{"formula": "Zr₃CrSi₄C₈", "sg": "P1", "xc": "r²SCAN", "calculated band gap [eV]": 0.00}
{"formula": "MnPdO4", "sg": "P21/c", "xc": "GGA-PBEsol", "remark": "doubtful: the gap is so narrow that the bands may be crossed or inverted", "calculated band gap [eV]": 0.06}
{"formula": "RuAl₃Co₂", "sg": "P3m1", "xc": "PBEsol+DMFT", "calculated band gap [eV]": 0.00}
{"formula": "K₃AsP₂", "sg": "C2/c", "xc": "HSE", "calculated band gap [eV]": 1.18}
{"formula": "BaRuAs", "sg": "P4/nmm", "xc": "rVV10+SOC", "calculated band gap [eV]": 0.00}
{"formula": "caesium dichlorobromide", "sg": "P6₃/mmc", "case": "(0001)-plane biaxial strain: +2%", "xc": "TASK", "calculated band gap [eV]": 3.47}
{"formula": "CoAgAl", "sg": "P3m1", "xc": "HSE", "calculated band gap [eV]": 0.00}
{"formula": "Ag2LaSbTe3S", "sg": "Pm", "case": "on the lattice of Na2LaSbTe3S", "xc": "HSE", "calculated band gap [eV]": 1.00}
{"formula": "ordered BeSn₀.₅Ge₀.₅Sb₂", "sg": "I4̄", "xc": "HSE", "calculated band gap [eV]": 0.56}
{"formula": "cuprous cyanide", "sg": "P6mm", "xc": "r2SCAN+D3(BJ)", "remark": "doubtful: two programs disagree under rev-vdW-DF2", "calculated band gap [eV]": 1.06}
{"formula": "Ta₂MnIn", "sg": "P4/mmm", "xc": "M06-SX", "calculated band gap [eV]": 0.00}
{"formula": "MnFe₈Pd₃", "sg": "Pmmm", "xc": "HSE", "calculated band gap [eV]": 0.00}
{"formula": "MnCo₂Ge", "sg": "Fm3̄m", "case": "(001)-plane biaxial strain: +1.6%", "xc": "HSE", "calculated band gap [eV]": 0.00, "experimental value": "unstrained MnCo2Ge (L21 Heusler, Fm-3m): band gap = 0 eV (metallic, no gap)"}
{"formula": "scandium aluminate", "sg": "P6₃/mmc", "xc": "HSE", "calculated band gap [eV]": 4.55}
{"formula": "CHP₅O₃", "sg": "Cc", "xc": "GW (G0W0 from LDA)", "calculated band gap [eV]": 1.87}
{"formula": "LaFeSi", "sg": "P4/nmm", "xc": "optB88-vdW", "calculated band gap [eV]": 0.00}
{"formula": "GdPt₃Ge", "sg": "P4mm", "xc": "HSE", "calculated band gap [eV]": 0.00}
{"formula": "PbGeAs₂", "sg": "I4̄2d", "xc": "HSE", "calculated band gap [eV]": 0.22}
{"formula": "germanium diselenide", "sg": "I4̄2d", "xc": "HISS", "calculated band gap [eV]": 3.00, "experimental value": "GeSe2 (amorphous): optical gap = 2.24 eV (298 K, approximate)"}
{"formula": "C₇H₅N₃S₆", "sg": "P1̄", "xc": "M06-2X", "calculated band gap [eV]": 3.71}
{"formula": "Ta₅VCr₂", "sg": "I4/mmm", "xc": "HSE", "calculated band gap [eV]": 0.00}
{"formula": "Ir5InAl4", "sg": "P4/mmm", "xc": "HSE", "calculated band gap [eV]": 0.00}
{"formula": "1T-SiTe2", "sg": "P-3m1", "case": "+1.2% uniaxial strain along [1-100]", "xc": "r2SCAN+D3(BJ)", "calculated band gap [eV]": 0.00}
{"formula": "CH₃F₂NOS", "sg": "P1̄", "case": "external pressure of 1 GPa", "xc": "DD-r2SCANH", "calculated band gap [eV]": 9.56}
{"formula": "In₅N₂As₂Sb", "sg": "R3m", "case": "uniaxially strained by +1% along [0001]", "xc": "HSE", "calculated band gap [eV]": 0.00}
{"formula": "NbSnS₂Se₂", "sg": "P3̄m1", "xc": "vdW-DF", "calculated band gap [eV]": 0.00}
{"formula": "Ni2Co5Cu", "sg": "Cmmm", "xc": "r²SCAN", "calculated band gap [eV]": 0.00}
{"formula": "ZrTiV3Pt", "sg": "R3m", "xc": "r2SCAN+rVV10", "calculated band gap [eV]": 0.00}
{"formula": "MgPbMo2O8", "sg": "I-4", "xc": "r²SCAN", "calculated band gap [eV]": 2.22}
{"formula": "NaSrSb", "sg": "P6₃/mmc", "case": "uniaxially strained by +0.5% along [11̄00]", "xc": "TPSSh", "calculated band gap [eV]": 0.33}
{"formula": "Ba₂OsCoO₆", "sg": "Fm3̄m", "xc": "WC", "remark": "not the ground state", "calculated band gap [eV]": 0.00}
{"formula": "C3H12InN", "sg": "R3m", "xc": "HSE06+D3(BJ)", "calculated band gap [eV]": 5.74}